{"compound": "Tl2Ba2CaCu2O8", "space_group": "I4/mmm", "method": "r2SCANh", "computed lowest direct bandgap [eV]": 1.42}
{"compound": "MgO", "space_group": "Fm-3m", "method": "revPBE+D3", "electronic contribution to the dielectric constant": 3.17, "lab value": "electronic permittivity 3 (from n squared)"}
{"compound": "rhombohedral CsGeI3", "method": "LAK", "computed band gap [eV]": 1.43, "lab value": "band gap 1.6 eV"}
{"compound": "Er", "space_group": "P63/mmc", "method": "RPBE", "remark": "4f moments left out", "magnetization M [Bohr magnetons per atom]": 0.00, "lab value": "saturation moment per atom 9.1 μB (low-temperature saturation magnetization)"}
{"compound": "Cs2ZnSn3Se8", "space_group": "P212121", "method": "PBE+D3", "computed band gap [eV]": 1.05, "lab value": "band gap 2.12 eV (orthorhombic)"}
{"compound": "sperrylite (PtAs2)", "method": "GGA-PBE", "unit cell dimension a [Å]": 6.062, "lab value": "a = 5.967 Å (pyrite type, X-ray diffraction)"}
{"compound": "Cs2In2(Te4O10)(TeO3)2", "space_group": "P-1", "system": "on the r2SCAN structure", "method": "B3LYP", "computed lowest direct bandgap [eV]": 4.81}
{"compound": "ScNi", "space_group": "Pm-3m", "method": "BEEF-vdW", "ΔHf [eV atom⁻¹]": -0.53, "lab value": "formation enthalpy -89.4 kJ/mol (powder, direct synthesis calorimetry)"}